| compound | symmetry | case | expt. | method | remark | result |
|---|---|---|---|---|---|---|
| AlB2-type tantalum diboride | - | under 2 GPa | TaB2 (C32, P6/mmm) at ambient pressure: a = 3.09, c = 3.24 Å; TaB2 (P6/mmm) at ambient pressure: density 12.6 g/cm³ (298 K) | DFT (PBEsol) | - | cell parameter a 3.080 angstrom; unit-cell edge length c 3.278 angstrom; ρ 12.50 g/cc; average nearest-neighbour interatomic distance 1.991 angstrom; d_min(Ta–first shell) 2.418 angstrom; longest Ta–neighbour distance in the first coordination sphere 2.418 angstrom |
| zinc-blende indium phosphide | F-43m | -0.5% uniaxial strain parallel to [111] | - | Vashishta (force field) | - | strain energy per atom 0.187 meV atom⁻¹; uniaxial stress (+ tensile, − compressive) -0.472 GPa |
| Ge2 La1 Ni2 | I4/mmm | - | - | DFT (PBEsol) | - | atomic volume 16.9 A^3/atom |
| Al1 Ga1 Hg1 S4 | I-4 | - | - | DFT (PBEsol) | - | atomic volume 22.1 A^3/atom |
| 2H-tin disulfide | - | under biaxial strain of -3% in the (0001) plane | - | r2SCAN+D3(BJ) | - | hole effective mass (harmonic mean over directions) 0.555 m0; strain energy per atom 23.15 meV atom⁻¹; avg. in-plane stress (+ = tension) -5.655 GPa |
| N1 Ru1 W1 | P4/nmm | - | - | PET-MAD-S 1.6 (machine-learned potential) | - | elastic stiffness constant C44 59.58 GPa; isotropic Poisson ratio (VRH) 0.341; polycrystalline P-wave velocity 5.871 km s⁻¹; transverse sound velocity vt of the polycrystalline aggregate 2.884 km s⁻¹; Debye temperature from elastic constants 427.4 K |
| Al1 In1 P2 | P-4m2 | under biaxial strain of +1.6% in the (100) plane | Al0.5In0.5P (alloy, F-43m): smallest direct gap 2.61 eV (film, 6e+17 carriers per cm³, p-type cladding layer in laser structure, photoreflectance) | GW (G₀W₀@PBEsol) | - | calculated band gap 2.02 eV |
| C40 vanadium disilicide | P6_422 | - | volume 12.82 Å³/atom (diffraction) | DFT-LDA | - | atomic volume 12.2 A^3/atom |
| Hf1 Mo2 N4 Zr1 | P4/mmm | - | - | DFT (PBEsol) | without LO-TO splitting | maximum zone-center phonon frequency (no LO-TO splitting) 590 1/cm |
| TiMoN | I41md | - | - | DFT (PBEsol) | - | formation enthalpy -0.96 eV/atom |
| InAlN2 | P3m1 | - | - | CHGNet 0.3.0 (machine-learned potential) | - | atomic volume 13.3 A^3/atom |
| B2AsSb | P-4m2 | -2.25% biaxial strain in the (001) plane | - | GW (G₀W₀@PBEsol) | - | calculated band gap 0.98 eV |